Computed values

| formula | space group | case | method | result | measured |
|---|---|---|---|---|---|
| In₄NPAs₂ | Cm | +2% (001) biaxial strain | DFT-PBE | lattice constant a 13.95 Å; b-axis lattice constant 4.210 Å; c lattice constant 7.061 Å; density ρ 5.354 g/cm^3; average distance from each atom to its closest neighbor 2.424 Å; d_min(In–first shell) 2.210 Å | - |
| CaYb | Pmmn | -1.5% strain applied along the [100] axis | DFT-PBEsol | lattice constant a 3.736 Å; b-axis lattice constant 5.469 Å; c lattice constant 15.14 Å; density ρ 4.576 g/cm^3; average distance from each atom to its closest neighbor 3.736 Å; d_min(Ca–first shell) 3.736 Å | - |
| TaNbAsP | Imm2 | -3% (010) biaxial strain | DFT-PBEsol | lattice constant a 3.259 Å; b-axis lattice constant 3.490 Å; c lattice constant 11.12 Å; density ρ 9.970 g/cm^3; average distance from each atom to its closest neighbor 2.513 Å; d_min(P–first shell) 2.474 Å | - |
| TaTiRu₃Co₃ | P4mm | -1% (001) biaxial strain | DFT-r2SCAN | lattice constant a 3.687 Å; c lattice constant 7.541 Å; density ρ 11.48 g/cm^3; average distance from each atom to its closest neighbor 2.566 Å; d_min(Co–first shell) 2.539 Å; maximum distance from Co to its first-shell neighbors 2.673 Å | - |
| NbWMo₂ | Cmm2 | -3% strain applied along the [100] axis | DFT-PBE | lattice constant a 3.097 Å; b-axis lattice constant 4.565 Å; c lattice constant 9.134 Å; density ρ 12.06 g/cm^3; average distance from each atom to its closest neighbor 2.721 Å; d_min(Nb–first shell) 2.758 Å | - |
| rhombohedral elemental antimony | R3̄m | +1.5% strain applied along the [112̄0] axis | DFT-PBE | lattice constant a 4.377 Å; c lattice constant 11.43 Å; density ρ 6.333 g/cm^3; average distance from each atom to its closest neighbor 2.947 Å; d_min(Sb–first shell) 2.947 Å; maximum distance from Sb to its first-shell neighbors 2.967 Å | unstrained Sb (A7, alpha-arsenic type, R-3m): a = 4.3, c = 11.252 Å; unstrained Sb (hexagonal, R-3m): density 6.684 g/cm³ (298 K) |
| LaAlO₃ (lanthanum aluminium oxide) | Imma | pressure: 1.5 GPa | DFT-PBEsol | lattice constant a 5.325 Å; b-axis lattice constant 7.520 Å; c lattice constant 5.349 Å; density ρ 6.633 g/cm^3; average distance from each atom to its closest neighbor 2.006 Å; d_min(Al–first shell) 1.894 Å | LaAlO3 (pseudocubic perovskite, R-3c) at ambient pressure: density 6.51 g/cm³ (single crystal, 298 K) |
| GeBi₄Te₇ | P3̄m1 | -1% (0001) biaxial strain | rev-vdW-DF2 | lattice constant a 4.344 Å; c lattice constant 24.21 Å; density ρ 7.564 g/cm^3; average distance from each atom to its closest neighbor 3.070 Å; d_min(Ge–first shell) 3.007 Å; maximum distance from Ge to its first-shell neighbors 3.007 Å | unstrained GeBi4Te7 (P-3m1): a = 4.356, c = 23.928 Å (powder X-ray diffraction); unstrained GeBi4Te7 (trigonal, P-3m1): density 7.638 g/cm³ (calculated from lattice parameters) |
| NaCrOF₃ | P2₁ | - | PBE+U | lattice constant a 5.261 Å; b-axis lattice constant 5.069 Å; c lattice constant 6.520 Å; lattice angle β of the conventional cell 109.6 deg | - |
| Mn₃Ta₄O₁₂F₂ | R3̄m | - | PBE+U | lattice constant a 7.391 Å; c lattice constant 17.85 Å | - |
| Fe3PtNi3 | R3m | +1.2% biaxial strain in the (0001) plane | DFT-PBE | lattice constant a 2.635 Å; c lattice constant 43.37 Å; density ρ 10.29 g/cm^3; average distance from each atom to its closest neighbor 2.502 Å; d_min(Ni–first shell) 2.470 Å; maximum distance from Ni to its first-shell neighbors 2.712 Å | - |
| MoO₂Se | P4/mmm | pressure: 5 GPa | DFT-PBE | lattice constant a 3.750 Å; c lattice constant 5.025 Å; density ρ 4.864 g/cm^3; average distance from each atom to its closest neighbor 2.034 Å; d_min(Se–first shell) 2.512 Å; maximum distance from Se to its first-shell neighbors 2.512 Å | - |
| In₃V₃N₈ | P6̄ | - | DFT-PBE | lattice constant a 8.650 Å; c lattice constant 3.284 Å; density ρ 4.756 g/cm^3; average distance from each atom to its closest neighbor 1.857 Å | - |
| ZnS (zinc monosulfide) | P3m1 | +1.6% strain applied along the [11̄00] axis | DFT-r2SCAN | lattice constant a 3.849 Å; c lattice constant 31.03 Å; density ρ 4.111 g/cm^3; average distance from each atom to its closest neighbor 2.335 Å; d_min(S–first shell) 2.333 Å; maximum distance from S to its first-shell neighbors 2.348 Å | unstrained ZnS (phase not stated): density 4.04 g/cm³ |
| HfTi2NbSi4 | Pmmm | -2.4% biaxial strain in the (001) plane | DFT-r2SCAN | lattice constant a 3.569 Å; b-axis lattice constant 4.389 Å; c lattice constant 7.748 Å; density ρ 6.559 g/cm^3; average distance from each atom to its closest neighbor 2.622 Å; d_min(Nb–first shell) 2.608 Å | - |
| ZrPtSi₄ | Amm2 | pressure: 6 GPa | DFT-PBEsol | lattice constant a 4.093 Å; b-axis lattice constant 3.506 Å; c lattice constant 12.22 Å; density ρ 7.550 g/cm^3; average distance from each atom to its closest neighbor 2.590 Å; d_min(Zr–first shell) 2.739 Å | - |
| CuPt-ordered InGaSb₂ | - | -1.2% (0001) biaxial strain | DFT-PBE | lattice constant a 4.492 Å; c lattice constant 22.44 Å; density ρ 5.438 g/cm^3; average distance from each atom to its closest neighbor 2.729 Å; d_min(Sb–first shell) 2.689 Å; maximum distance from Sb to its first-shell neighbors 2.864 Å | - |
| tetragonal AISe | - | - | DFT-PBE | lattice constant a 6.196 Å; c lattice constant 12.07 Å; density ρ 5.454 g/cm^3; average distance from each atom to its closest neighbor 2.654 Å | a = 6.09, c = 11.67 Å (chalcopyrite), density 5.81 g/cm³ (chalcopyrite, X-ray) |
| WMoSeTe3 | P3m1 | -1% biaxial strain in the (0001) plane | rev-vdW-DF2 | lattice constant a 3.442 Å; c lattice constant 13.88 Å; density ρ 8.648 g/cm^3; average distance from each atom to its closest neighbor 2.669 Å; d_min(Se–first shell) 2.561 Å; maximum distance from Se to its first-shell neighbors 2.561 Å | - |
| cubic strontium difluoride | - | pressure: 6 GPa | DFT-PBE | lattice constant a 5.707 Å; density ρ 4.489 g/cm^3; average distance from each atom to its closest neighbor 2.471 Å; d_min(F–first shell) 2.471 Å; maximum distance from F to its first-shell neighbors 2.471 Å; change in cell volume -7.476 % | SrF2 (Fm-3m) at ambient pressure: density 4.24 g/cm³ (293 K); SrF2 (fluorite, Fm-3m) at ambient pressure: a = 5.79 Å |
| BaPbSn₂O₆ | Amm2 | -1.6% (001) biaxial strain | DFT-PBE | lattice constant a 8.180 Å; b-axis lattice constant 5.785 Å; c lattice constant 5.981 Å; density ρ 7.954 g/cm^3; average distance from each atom to its closest neighbor 2.174 Å; d_min(Pb–first shell) 2.455 Å | - |
| HfSiO4 | Cmmm | at 3 GPa | DFT-PBEsol | lattice constant a 6.307 Å; b-axis lattice constant 6.472 Å; c lattice constant 2.936 Å; density ρ 7.499 g/cm^3; average distance from each atom to its closest neighbor 1.841 Å; d_min(Si–first shell) 1.760 Å | HfSiO4 (zircon type (hafnon), I41/amd) at ambient pressure: density 6.97 g/cm³ (synthetic) |
| Fe₇Ge₄ | P6̄m2 | +1% (112̄0) biaxial strain | DFT-PBE | lattice constant a 4.086 Å; c lattice constant 10.04 Å; density ρ 7.863 g/cm^3; average distance from each atom to its closest neighbor 2.400 Å; d_min(Ge–first shell) 2.342 Å; maximum distance from Ge to its first-shell neighbors 2.715 Å | - |
| hexagonal La2O3 | P-3m1 | at 9 GPa | DFT-PBEsol | lattice constant a 3.864 Å; c lattice constant 5.757 Å; density ρ 7.267 g/cm^3; average distance from each atom to its closest neighbor 2.380 Å; d_min(La–first shell) 2.319 Å; maximum distance from La to its first-shell neighbors 2.623 Å | La2O3 (hexagonal, P-3m1) at ambient pressure: a = 3.938, c = 6.136 Å, density 6.565 g/cm³ |